DFT results

According to GFN1-xTB (tight binding), In5AlP6 (space group P3m1) has a c44 of 20.75 GPa, a ν (Hill average) of 0.330, a Vickers hardness predicted by an empirical model of 3.939 GPa, a polycrystalline P-wave velocity of 4.921 km s⁻¹, a polycrystalline transverse sound velocity of 2.481 km s⁻¹ and a θ_D from the mean sound velocity of 280.6 K.
According to HSE06+D3(BJ), HfS2 (space group P6_3mc, No. 186) has a minimum optical phonon frequency ω_min at the Γ point (imaginary modes negative) of 23.74 cm^-1.
At the r2SCAN meta-GGA level, NiAs-type MgTe (shear strain of +4.5% between the [1-100] and [11-20] directions) shows a minimum optical phonon frequency ω_min at the Γ point (imaginary modes negative) of 91.65 cm^-1, an orientationally averaged electronic relative permittivity ε_r,∞ of 7.594 and a mean long-wavelength refractive index of 2.756.
According to AM05, Cu3Mo (space group Pm-3m, No. 221) (remark: not the ground state) has an average DOS within approximately ±0.2 eV of the Fermi level of 1.879 states/eV per atom, a Fermi velocity averaged over the Fermi surface of 1.673 10⁵ m/s, a spin polarization near the Fermi level of -35.52 % and a maximum site-projected spin moment of 0.722 Bohr magnetons.
At the HSE06 hybrid DFT level, Fe3Si2W (space group P4/mmm, No. 123) (ε_[100] = +0.75%, uniaxial) (remark: without LO-TO splitting) shows a highest phonon wavenumber at q = 0 (without LO–TO splitting) of 475 cm^-1.
At the HSE06 hybrid DFT level, ordered Sr0.5Ca0.5Br2 (space group Cmmm, No. 65) shows a computed direct band gap of 5.478 eV.
At the HSE06 hybrid DFT level, InNb3Zn2 (space group P4/mmm, No. 123) (fixed Hf3Zn2In cell) shows a minimum optical phonon frequency ω_min at the Γ point (imaginary modes negative) of 73.88 cm^-1.
According to SevenNet-0 (machine-learned potential), Al3BSb2As2 (space group Amm2) has an E_f of -0.08 eV per atom.
According to HSE06 hybrid DFT, ordered Ga0.25Al0.75N (space group R3m, No. 160) (fixed InAl3N4 cell) has a computed E_g of 3.73 eV. When Ga0.25Al0.75N (alloy, wurtzite, P63mc) is measured, the band gap is 5.25 eV (film, 300 K, deep-UV photoluminescence).
At the MACE-MPA-0 (machine-learned potential) level, ordered MgSe0.2Te0.8 (space group I-4m2, No. 119) (remark: without LO-TO splitting) shows a highest phonon wavenumber at q = 0 (without LO–TO splitting) of 268 cm^-1.
According to DFT (PBEsol), Zr4GaGeC2 (space group P-6m2) has a bulk modulus B_0 of 146 GPa.
At the HSE06 hybrid DFT level, AuCoCuSn (space group P3m1, No. 156) (under 10 GPa pressure) shows a volume per atom of 15.8 A^3/atom.